formula & symmetry & case & theory & remark & result & lab value \\
\hline
MnCo2Fe8 & C2/m & - & MACE-MPA-0 (machine-learned potential) & - & lowest ω$_{opt}$(Γ) (< 0 if imaginary) 127.9 1/cm & - \\
orthorhombic Pd$_{5}$Co$_{3}$ & Pmm2, no. 25 & - & SevenNet-0 (machine-learned potential) & - & E$_{form}$ 0.05 eV atom⁻¹ & - \\
tetragonal Al$_{2}$Ru & I4/mmm, no. 139 & - & PBEsol & - & atomic volume 13.7 Å3/atom & - \\
trigonal ZnHg$_{2}$Sb$_{2}$ & P3m1, no. 156 & - & PBEsol & - & bulk modulus B$_{0}$ 54 GPa & - \\
Cd2HgZn2Te5 & R3m & R3m order with 10% unlike pairs & PET-OMat-S (machine-learned potential) & - & atomic volume 33.7 Å3/atom & - \\
tetragonal Ga$_{2}$AuPtLa & P4/nmm, no. 129 & - & MS-PBEl & - & E$_{form}$ -0.95 eV atom⁻¹ & - \\
tetragonal Al$_{4}$Co$_{2}$CuRu & I4/mmm, no. 139 & - & HSE06 & - & DOS within ~0.2 eV of E$_{F}$ 0.171 states/eV per atom; Hill-averaged shear modulus G$_{H}$ 120.5 GPa; aggregate Young's modulus Y (VRH) 297.6 GPa; elastic modulus C$_{11}$ 344.6 GPa; elastic modulus C$_{12}$ 95.63 GPa; elastic modulus C$_{13}$ 131.2 GPa & - \\
FePbTeO6 & P312 & - & r2SCAN & - & lattice parameter a 5.080 Å; lattice constant c 5.405 Å; volumetric mass density 6.690 g/cm³; average nearest-neighbour interatomic distance 1.966 Å & - \\
tetragonal GaZnCo$_{2}$Ir$_{2}$Ti$_{2}$ & P$\bar{4}$m2, no. 115 & - & r2SCAN & - & net magnetic moment μ 0.15 Bohr magnetons per atom & - \\
monoclinic MoBr$_{4}$ (molybdenum(IV) bromide) & C2/m, no. 12 & under uniaxial strain of +0.8% in the [001] direction & LDA & - & net magnetic moment μ 0.00 Bohr magnetons per atom & - \\
monoclinic Ni$_{2}$BC & Cc, no. 9 & - & OFR2 & - & DOS within ~0.4 eV of E$_{F}$ 0.470 states/eV per atom & - \\
orthorhombic TaSiC$_{2}$ & Pmm2, no. 25 & - & MACE-MPA-0 (machine-learned potential) & - & E$_{form}$ 0.43 eV atom⁻¹ & - \\
tetragonal Ni$_{4}$MnPtFe$_{2}$ & P4/mmm, no. 123 & - & MACE-MPA-0 (machine-learned potential) & - & bulk modulus B$_{0}$ 183 GPa & - \\
monoclinic CoBaSeSO$_{8}$ & Cm, no. 8 & uud state & vdW-DF-cx+U & - & calculated band gap E$_{g}$ 3.16 eV & - \\
VAg3 & Pm-3m & - & LDA & - & atomic volume 15.9 Å3/atom & - \\
AuCu3-type Ga$_{3}$Np & - & - & PBEsol+SOC & - & net magnetic moment μ 0.00 Bohr magnetons per atom & - \\
monoclinic As$_{2}$TeSeBr$_{2}$ & Cm, no. 8 & - & rVV10 & - & E$_{form}$ -0.29 eV atom⁻¹ & - \\
monoclinic SrHOI & C2/m, no. 12 & - & HSE06 & - & calculated band gap E$_{g}$ 4.83 eV & - \\
GeSc4Se7 & P-3m1 & +0.75% uniaxial strain along [11-20] & r2SCAN+rVV10 & - & lattice parameter a 3.883 Å; lattice constant c 22.00 Å; volumetric mass density 4.632 g/cm³; average nearest-neighbour interatomic distance 2.671 Å; d$_{min}$(Se–first shell) 2.603 Å; longest Se bond length in the first coordination shell 2.874 Å & - \\
As4Se2S3 & C2/c & -3.6% uniaxial strain along [100], other dimensions held & r2SCAN+D3(BJ) & doubtful & 589 nm extinction coefficient 0.928 & - \\
tetragonal ordered Cd$_{0.8}$Hg$_{0.2}$Se & I$\bar{4}$, no. 82 & - & Stillinger-Weber (force field) & - & lowest ω$_{opt}$(Γ) (< 0 if imaginary) 82.18 1/cm & - \\
tetragonal TlPd$_{2}$La$_{2}$ & P4/mbm, no. 127 & at 3 GPa & r2SCAN & - & ΔV/V$_{0}$ -3.647 % & - \\
monoclinic Ga$_{2}$ZnAg$_{2}$S$_{5}$ & Cm, no. 8 & -0.5% (001) biaxial strain & HSE06 & - & calculated smallest direct gap 1.719 eV & - \\
VNi6Si & P4/mmm & +1.6% uniaxial strain along [100] & AM05 & - & DOS within ~0.2 eV of E$_{F}$ 0.766 states/eV per atom & - \\
hexagonal Cs$_{3}$Cl$_{2}$Br & P$\bar{6}$m2, no. 187 & under uniaxial strain of -0.8% in the [0001] direction & PET-OMat-S (machine-learned potential) & - & elastic strain energy 0.176 meV/atom; uniaxial stress σ (positive in tension) -0.164 GPa & - \\
Fe5RhPt2 & P3m1 & - & r2SCAN & doubtful: it includes the strain energy of another functional's geometry & E$_{form}$ 0.01 eV atom⁻¹ & - \\
BaSnCuSe3 & P21/m & +2% biaxial strain in the (010) plane & MACE-MPA-0 (machine-learned potential) & - & elastic strain energy 3.500 meV/atom; ⟨σ$_{∥}$⟩ (tension positive) 0.923 GPa & - \\
tetragonal Mn$_{2}$P (dimanganese phosphide) & I4/mcm, no. 140 & - & r2SCAN & - & atomic volume 10.6 Å3/atom & Mn2P (P-62m): volume 12.26 Å³/atom (diffraction) \\
orthorhombic PtCoRhV & Pmmm, no. 47 & - & PBEsol & - & lattice parameter a 3.663 Å; unit-cell edge length b 3.695 Å; lattice constant c 3.779 Å; volumetric mass density 13.24 g/cm³; average nearest-neighbour interatomic distance 2.601 Å & - \\
Na3CrH6 & C2/m & - & GAM & - & electron effective mass 0.71 m₀ & - \\
Rh4NiCu5 & P3m1 & -1% biaxial strain in the (0001) plane & PBEsol & doubtful & net magnetic moment μ 0.10 Bohr magnetons per atom & - \\
ZnRhH6 & R-3 & - & PBEsol & - & calculated band gap E$_{g}$ 0.00 eV & - \\